{"formula": "NaOSY(11-20) slab", "sg": "P3m1", "case": "t_film = 8.5 Å", "xc": "PBEsol", "valence band maximum below the vacuum level [eV]": 4.84}
{"formula": "zinc blende BSb(110) slab", "case": "t_film = 3.7 Å", "xc": "PBEsol", "valence band maximum below the vacuum level [eV]": 4.88}
{"formula": "Pb8S3Se5", "case": "2D slab", "xc": "LDA", "remark": "doubtful", "valence band maximum below the vacuum level [eV]": 6.65}
{"formula": "Ge2STe(010) slab", "sg": "Cm", "case": "t_film = 4.0 Å", "xc": "r2SCAN", "valence band maximum below the vacuum level [eV]": 5.21}
{"formula": "beta-Ga2O3(100) slab", "sg": "C2/m", "case": "t_film = 12.1 Å", "xc": "PBE", "valence band maximum below the vacuum level [eV]": 7.03}
{"formula": "In2SSe", "sg": "C2/m", "case": "2D slab, 2L", "xc": "LAK", "valence band maximum below the vacuum level [eV]": 5.87}
{"formula": "AlAsGaN(11-20) slab", "sg": "R3m", "case": "t_film = 3.5 Å", "xc": "LDA", "valence band maximum below the vacuum level [eV]": 5.56}
{"formula": "orthorhombic antiperovskite AsCa3N(001) slab", "case": "t_film = 6.6 Å", "xc": "PBEsol+D3", "valence band maximum below the vacuum level [eV]": 1.40}
{"formula": "BrPW", "case": "2D slab", "xc": "PBE", "remark": "doubtful", "valence band maximum below the vacuum level [eV]": 3.19}
{"formula": "Ge2S5Sc2", "sg": "P-3m1", "case": "2D slab, 2L", "xc": "rev-vdW-DF2", "valence band maximum below the vacuum level [eV]": 6.19}
{"formula": "Al2CS(11-20) slab", "sg": "P3m1", "case": "t_film = 6.9 Å", "xc": "HSE06@PBE", "valence band maximum below the vacuum level [eV]": 5.45}
{"formula": "Cd3SSe2(100) slab", "sg": "I-4m2", "case": "t_film = 6.5 Å", "xc": "revPBE", "valence band maximum below the vacuum level [eV]": 5.58}
{"formula": "B2 BrRb(110) slab", "case": "t_film = 17.3 Å", "xc": "PBEsol", "valence band maximum below the vacuum level [eV]": 5.26}
{"formula": "magnesium titanium oxide MgTiO3", "case": "(0001) slab, thickness ≈ 9 Å", "xc": "HSE06", "valence band maximum below the vacuum level [eV]": 5.16}
{"formula": "AsGaInN(11-20) slab", "sg": "P3m1", "case": "t_film = 3.8 Å", "xc": "PBEsol", "valence band maximum below the vacuum level [eV]": 5.36}
{"formula": "2H-S2Sn", "case": "2D slab, 3L", "xc": "PBE+D3(BJ)", "valence band maximum below the vacuum level [eV]": 6.66, "expt.": "S2Sn (P-3m1): ionisation energy 6.44 eV (single crystal, 300 K, slight surface contamination, possible band bending, XPS)"}
{"formula": "tetradymite-type Bi2SeTe2", "sg": "R-3m", "case": "2D slab, 1-layer", "xc": "vdW-DF2", "valence band maximum below the vacuum level [eV]": 5.75}
{"formula": "magnesium oxide MgO", "case": "(110) face, t_film = 22.5 Å", "xc": "PBE+D3(BJ)", "valence band maximum below the vacuum level [eV]": 4.66, "expt.": "MgO (Fm-3m): ionisation energy 6.7 eV (MIES)"}
{"formula": "tungsten molybdenum sulfide WMo3S8", "sg": "Cm", "case": "2D slab, 2L", "xc": "LDA", "remark": "doubtful", "valence band maximum below the vacuum level [eV]": 5.62}
{"formula": "SSeSn2(100) slab", "sg": "Pmn2_1", "case": "t_film = 8.2 Å", "xc": "r2SCAN", "valence band maximum below the vacuum level [eV]": 5.27}
{"formula": "AsBiSeTe2", "sg": "R3m", "case": "2D slab, 3L", "xc": "HSE06@PBE", "remark": "doubtful", "valence band maximum below the vacuum level [eV]": 4.98}
{"formula": "MoS2Se2W", "sg": "Cm", "case": "2D slab, 2L", "xc": "optB88-vdW", "remark": "doubtful", "valence band maximum below the vacuum level [eV]": 4.45}
{"formula": "intermetallic MgLiBi(110) slab", "sg": "F-43m", "case": "t_film = 9.2 Å", "xc": "PBE+D3(BJ)", "remark": "doubtful: the cells may differ in a second way, such as a distortion that only some of them made, so their differences needn't come from the stated change", "valence band maximum below the vacuum level [eV]": 4.03}
{"formula": "SeTeW", "sg": "P-3m1", "case": "2D slab, 2L", "xc": "LDA", "valence band maximum below the vacuum level [eV]": 4.29}
{"formula": "antifluorite K2Se(111) slab", "case": "t_film = 12.9 Å", "xc": "HSE06@PBE", "valence band maximum below the vacuum level [eV]": 4.02}
{"formula": "Ga2SSe", "case": "2D slab", "xc": "PBEsol", "remark": "doubtful", "valence band maximum below the vacuum level [eV]": 6.21}
{"formula": "Hg2S4SeZn3(11-20) slab", "sg": "R3m", "case": "t_film = 4.0 Å", "xc": "PBEsol", "valence band maximum below the vacuum level [eV]": 5.78}
{"formula": "ZrCl2", "case": "sheet", "xc": "PBEsol", "valence band maximum below the vacuum level [eV]": 3.97}
{"formula": "zinc blende CSi(110) slab", "case": "12.4-Å-thick slab passivated with hydrogen", "xc": "HSE06", "valence band maximum below the vacuum level [eV]": 5.70}
{"formula": "ZrS2", "sg": "P21/c", "case": "(001) surface, 12.4 Å film", "xc": "HSE06@PBE", "valence band maximum below the vacuum level [eV]": 5.94, "expt.": "ZrS2 (P-3m1): ionisation energy 6.9 eV (single crystal, (001) face, photoemission threshold)"}
{"formula": "BiSbSeTe2", "sg": "P2/m", "case": "2D slab, 1-layer", "xc": "r2SCAN+D3(BJ)", "valence band maximum below the vacuum level [eV]": 5.29}
{"formula": "S4Se2Sn3", "case": "2D slab", "xc": "PBE0@PBE", "valence band maximum below the vacuum level [eV]": 7.40}